Simulation summary

compound	symmetry	case	measured	method	remark	calculated band gap [eV]
Hg₅S₂SeTe₂	C2/m	-	-	HISS	-	0.0
YMnFeAl₂C	Pmmm	-	-	hybrid DFT (HSE06)	-	0.0
Ba₂AuBi	Fm3̄m	-	-	HISS+SOC	-	0.6
CrPb3SeTe3	R3m	-	-	hybrid DFT (HSE06)	doubtful: the run may have ended in a false, metastable or unconverged electronic or spin state	0.0
Sr2Ir2AlSi	P4mm	-	-	HSE12	-	0.0
GaAl2N3	P3m1	-1% uniaxial strain along [0001]	GaAl2N3 (alloy, P63mc): band gap = 4.87 eV (film, optical transmittance and reflectance)	hybrid DFT (HSE06)	-	4.3
NaLi3B2F10	C2/m	-	-	r²SCAN+D3(BJ)	-	8.3
Ge₂N₂O	Cmc2₁	+3% strain applied along the [010] axis	-	hybrid DFT (HSE06)	-	4.4
MoRhNi	P6₃/mmc	-	-	WC	-	0.0
KSrCO₃F	P6̄m2	-	optical gap = 6.36 eV (single crystal, UV transmission cut-off wavelength)	HSE06@PBE	-	5.9
Ga₃AlN₂P₂	Amm2	-	-	DFT (r2SCAN)	-	0.0
LaZrAs₂	R3̄m	-	-	hybrid DFT (HSE06)	-	0.0
Ta₂TiMo₃	P4/mmm	-	-	hybrid DFT (HSE06)	-	0.0
CsYTe₂	R3m	-	-	M05	-	3.0
tungsten tetraboride (WB₄)	P6₃/mmc	-	-	HISS+SOC	-	0.0
B₃N₂As	I4̄m2	at p = 5 GPa	-	hybrid DFT (HSE06)	-	1.7